First-principles data

## TiWC (P31m)
DFT-LDA results
volume: 12 Å³ per atom

## ScGa3 (Fm-3m)
HISS results
volume: 18 Å³ per atom
experimental value: ScGa3 (Pm-3m): volume = 17.17 Å³/atom (diffraction)

## HfPtSi (Pnma)
BEEF-vdW results
volume: 16 Å³ per atom
experimental value: volume = 15.91 Å³/atom (diffraction)

## ZrNbMoN3 (P-3m1)
DFT (PBEsol) results
volume: 11 Å³ per atom

## BaI2 (I4/mmm)
rVV10 results
volume: 47 Å³ per atom
experimental value: BaI2 (Pnma): volume = 42.18 Å³/atom (diffraction)

## BeHg3S2Te2 (R3m)
PET-OMat-S (machine-learned potential) results
volume: 28 Å³ per atom

## Ca3MgTe4 (Pm-3m)
vdW-DF3-opt2 results
volume: 30 Å³ per atom

## V2TaNbC4 (Pmm2)
DFT (PBEsol) results
volume: 10 Å³ per atom